First-principles data

formula; symmetry; case; lab value; theory; remark; result
monoclinic GeO2; C2/m; -; GeO2 (P42/mnm): volume = 9.26 Å³/atom (diffraction); SevenNet-0+D3(BJ) (machine-learned potential); -; cell volume per atom 10.1 Å3/atom
tetragonal Mg2ScZn; P4mm; neutral magnesium on the zinc site (MgZn), vs. pure elements, 32 atoms/cell; -; GGA-PBEsol; -; formation enthalpy 0.66 eV
LiBH4; Ama2; neutral Li vacancy, 48-atom cell, from the pure elements; -; GGA-PBEsol; -; formation enthalpy 4.61 eV
monoclinic Ti3CN2; P21/m; germanium-for-carbon substitution (GeC), 1 out of 4; -; r²SCAN; -; "unit-cell edge length a 4.351 Å; cell length b 4.342 Å; length of lattice vector c 6.852 Å; mean distance between the dopant and its 6 nearest neighbours 2.332 Å; volume change per atom 5.695 %"
orthorhombic Fe2ZrO5; Cmcm; neutral oxygen self-interstitial (O(i)), 48-atom host supercell; -; r²SCAN; -; "total spin moment ms of the cell 0.000 μ_B; highest spin magnetic moment among all atomic sites 3.992 μ_B"
orthorhombic Sc5Ga2Si; Fmmm; neutral scandium on the gallium site (ScGa), vs. pure elements, 32 atoms/cell; -; HSE; doubtful: it includes the strain energy of another functional's geometry; formation enthalpy 3.44 eV
monoclinic Nb2RhS6; C2/m; two-dimensional crystal, 1L nanosheet; -; LDA; doubtful; electron work function 6.16 eV
tetragonal VNi2Al3; P4/mmm; (110) surface plane, film thickness 3.9 Å; -; GGA-PBEsol; -; electron work function 4.47 eV
tetragonal Mg4Sc5Ni; P4/mmm; cadmium-for-magnesium substitution (CdMg) (site 1 of 2), 25% Cd substitution; -; HSE; -; DOS within ~0.4 eV of EF 0.533 states/eV per atom
orthorhombic C2N2H5Cl; Cmc21; two-dimensional crystal, 1L nanosheet; -; GW (G₀W₀@r2SCAN); doubtful; computed minimum direct band gap 9.941 eV
tetragonal ordered TiTa0.75Nb0.25Te; I4mm; -; -; r2SCAN+D3(BJ); -; "ρ_calc 8.848 g/cm3; mean NN distance 2.822 Å; unit-cell edge length a 4.887 Å; length of lattice vector c 21.02 Å; mean bond length at the Nb site for 14-fold coordination 3.068 Å; mean bond length at the Ta site for 14-fold coordination 3.067 Å"
tetragonal FePdP; P4/nmm; (100) surface plane, film thickness 5.4 Å; -; LDA; -; electron work function 5.09 eV
hexagonal Sr3MnN3; P63/m; -; -; GGA-PBEsol; -; "DOS within ~0.4 eV of EF 0.466 states/eV per atom; DOS spin polarization near EF 53.65 %; highest spin magnetic moment among all atomic sites 0.875 μ_B"
FePt2Ni; P4/mmm; Cu substituting for Fe, 1 in 8; -; GGA-PBEsol; -; "DOS within ~0.4 eV of EF 0.893 states/eV per atom; DOS spin polarization near EF -41.38 %; total spin moment ms of the cell 34.01 μ_B; highest spin magnetic moment among all atomic sites 3.166 μ_B"
tetragonal Ti5In2Sb; I4/mmm; -; -; r²SCAN; -; computed energy gap 0.00 eV
MnFe3Se4; P-42m; In substituting for Mn, 1 in 4; -; r²SCAN; -; "DOS within ~0.4 eV of EF 0.415 states/eV per atom; DOS spin polarization near EF -13.06 %; total spin moment ms of the cell 1.995 μ_B; highest spin magnetic moment among all atomic sites 3.756 μ_B"
NiAu8; I4/mmm; -; -; MACE-MPA-0 (machine-learned potential); -; "VRH shear modulus G 24.16 GPa; Hill-averaged Young's modulus 68.51 GPa; C11 171.5 GPa; C12 112.8 GPa; C13 130.8 GPa; C33 158.7 GPa"
orthorhombic CaZrO3; Cmcm; -; -; SevenNet-l3i5 (machine-learned potential); without LO-TO splitting; highest-frequency Γ mode without LO–TO splitting 685 cm⁻¹
HfMo2Ga2; -; film with its surfaces parallel to the (100) planes, ~10 Å thick, indexed on the ordered crystal's axes, outermost Ga replaced by Sn; -; GGA-PBEsol; -; DOS within ~0.2 eV of EF 0.762 states/eV per atom
MnAgZn; P4/nmm; (100) surface, 4.2 Å film; -; GGA-PBEsol; doubtful: the cell's symmetry or starting geometry may have kept it from a lower structure; "DOS within ~0.2 eV of EF 0.518 states/eV per atom; DOS spin polarization near EF 4.41 %; highest spin magnetic moment among all atomic sites 1.793 μ_B"
Mg2Sc2Ir4B; I4/mmm; Al substituting for Mg, 1 in 8; -; r²SCAN; -; energy of substitution -0.75 eV
Cd4Hg4Se2TeS5; Cm; -; -; GGA-PBEsol; -; cell volume per atom 27.1 Å3/atom
rhombohedral Na2CaMgBr6; R3; -; -; GW (G₀W₀@HSE06); -; computed energy gap 6.98 eV
monoclinic In4Ga2As3Sb3; Pm; neutral antimony vacancy defect (VSb) (next to 2 Ga and 2 In), 24-atom host supercell; -; GGA-PBEsol; -; DOS within ~0.4 eV of EF 0.203 states/eV per atom